β-InSe (space group P63/mmc) (-2% uniaxial strain along [0001]) was studied in GW (G0W0@HSE06), where its computed bandgap energy equals 1.37 eV. In the lab, unstrained InSe (P63/mmc) shows a band gap of 1.27 eV (300 K, optical absorption).
CaAuSb (space group P63mc) was studied in WC (remark: doubtful: it relaxed to a cell whose proportions differ from the given one's by over 8%), where its average volume per atom equals 23.8 Å^3/atom. Measurements on CaAuSb (P63/mmc) find a volume of 23.85 Å³/atom (diffraction).
Within SevenNet-0 (machine-learned potential), BaCaPBr (space group R-3m) is found to have an isotropic shear modulus μ (Hill approximation) of 10.99 GPa, a VRH-averaged elastic modulus E of 28.83 GPa, a C11 of 42.97 GPa, a C12 of 25.16 GPa, a C13 of 19.46 GPa and a C33 of 26.71 GPa.
Within DFT (r2SCAN), Ru2Ir9Co (space group P4/mmm) is found to have a density of electronic states g(E) within roughly 0.4 eV on either side of the Fermi level of 0.879 states/eV per atom and a spin polarization near the Fermi level of -5.00 %.
Within DFT-PBEsol, Mn2Ir4InAl (space group P4/mmm) is found to have a longitudinal acoustic velocity (polycrystalline average) of 4.846 km s⁻¹, an aggregate shear-wave velocity VS of 2.400 km s⁻¹ and a θD from elastic constants of 330.8 K.
Fe6CGe2 (space group P-62m) was studied in DFT-PBEsol, where its density of electronic states g(E) within roughly 0.2 eV on either side of the Fermi level equals 0.762 states/eV per atom, its spin polarization near the Fermi level equals -59.28 %, its isotropic shear modulus μ (Hill approximation) equals 80.03 GPa, its VRH-averaged elastic modulus E equals 214.1 GPa, its C11 equals 307.3 GPa and its C12 equals 203.5 GPa.
Within HSE06+D3(BJ), C22H10Cl4N2 (space group P-1) (at 1 GPa) is found to have a computed bandgap energy of 2.03 eV.
Within DFT-PBEsol, Mg4ZnS5 (space group R-3m) (constrained to the Mg4ZnSe5 lattice) is found to have a computed bandgap energy of 1.54 eV.